Calculated properties

| compound | symmetry | case | experiment | theory | calculated smallest direct gap [eV] |
|---|---|---|---|---|---|
| ordered Ga$_{0.5}$Al$_{0.5}$As$_{0.5}$Sb$_{0.5}$ | #160 | - | - | GW (G0W0 from PBE) | 0.964 |
| In3Ga2AlP6 | P3m1 | +2.4% biaxial strain in the (0001) plane, other dimensions held | - | HSE06@PBE | 1.309 |
| YAlSe$_3$ | #74 | - | - | PBE0@PBE | 2.076 |
| Ga$_2$S$_2$Te | #109 | biaxially strained by +2.4% in the (001) plane, cell otherwise fixed | - | HSE06@PBE | 3.053 |
| MoSSe | - | 2D sheet, uniaxial strain of +1.6% in the sheet plane, transverse to the shortest primitive vector | - | HSE06@PBE | 2.181 |
| BiSc$_3$N$_4$ | #12 | - | - | DFT-PBE | 1.369 |
| ordered In$_{0.5}$Ga$_{0.5}$Se$_{0.5}$Te$_{0.5}$ | #156 | +2.25% [0001]/[11-20] shear strain | - | DFT (r2SCAN) | 0.386 |
| PbSrTi$_2$O$_6$ | #123 | under 10 GPa pressure | - | hybrid DFT (HSE06) | 2.710 |
| ordered Na$_{0.5}$Li$_{0.5}$IrO$_2$ | #10 | - | - | HSE06@PBE | 3.027 |
| Li$_3$AgAuCl$_5$ | #44 | - | - | hybrid DFT (HSE06) | 3.197 |
| Al2SeS | - | sheet | - | hybrid DFT (HSE06) | 3.520 |
| Y2ScGaAlN5 | Cm | +1.5% uniaxial strain along [100], other dimensions held | - | DFT (LDA) | 1.296 |
| ordered CsPbCl$_{1.5}$Br$_{1.5}$ | #115 | under 4 GPa pressure | CsPbCl1.5Br1.5 (alloy, Pnma) at ambient pressure: band gap 2.6 eV (diffuse reflectance) | hybrid DFT (HSE06) | 1.949 |
| MoO$_3$ | - | 2D sheet, +0.5% in-plane biaxial strain | - | DFT-PBE | 2.846 |
| ordered PbZr$_{0.5}$Ti$_{0.5}$O$_3$ | #160 | - | - | DFT-PBE | 2.803 |
| delta-GaSe | P63mc | -1.2% biaxial strain in the (0001) plane | GaSe (P63mc): band gap 2.3 eV (film, 3 layers, 77 K, scanning tunnelling spectroscopy) | r2SCAN+D3(BJ)-ATM | 1.804 |
| tetragonal PbTiO$_3$ | #99 | under 4 GPa pressure | - | DFT-PBEsol | 1.792 |
| zinc-blende GaP | #216 | - | smallest direct gap 2.8 eV | GW (G0W0 from PBE) | 3.018 |
| Ga$_2$AlN$_3$ | #156 | - | Ga2AlN3 (alloy, P63mc): band gap 4.09 eV (film, photoluminescence peak) | DFT-PBEsol | 2.302 |
| YAlO3 | I4/mcm | - | - | DFT-PBE | 3.710 |
| LuGa$_2$AlO$_6$ | #8 | - | - | HSE06@PBE | 4.776 |
| Mg$_3$Al$_2$N$_4$ | #15 | ε$_{biax}$ = +3% in the (100) plane | - | HSE06@PBE | 3.597 |
| Sn$_3$SSe$_5$ | #156 | -3% [0001] uniaxial strain | unstrained Sn3SSe5 (alloy, P-3m1): optical gap 1.41 eV (300 K, piezoreflectance) | r2SCAN+rVV10 | 1.021 |
| GeS | #160 | - | GeS (Pnma): smallest direct gap 1.7 eV (single crystal, 20 K, photoreflectance) | DFT (LDA) | 0.478 |
| ordered Ge$_{0.5}$Si$_{0.5}$O$_2$ | #65 | - | - | PBE0@PBE | 5.277 |
| OsSi | P213 | on the lattice of FeSi | unstrained OsSi (cubic FeSi type, P213): band gap 0.34 eV (300 K) | DFT (LDA) | 0.290 |
| SiSSe | P3m1 | - | - | PBEsol0 | 2.972 |
| cubic HfO$_2$ | - | - | HfO2 (phase not stated): smallest direct gap 5.9 eV | DFT-PBE | 3.798 |
| beta-Si$_3$N$_4$ | - | - | Si3N4 (γ, spinel, Fd-3m): band gap 5.05 eV (direct) | DFT (LDA) | 4.363 |
| In$_3$I$_2$Br | #187 | - | - | DFT-PBE | 1.086 |
| TlAlO$_2$ | #227 | - | - | PW91 | 2.390 |
| ScYAlN$_3$ | #156 | using the ScInAlN$_3$ cell parameters | - | DFT-PBE | 1.439 |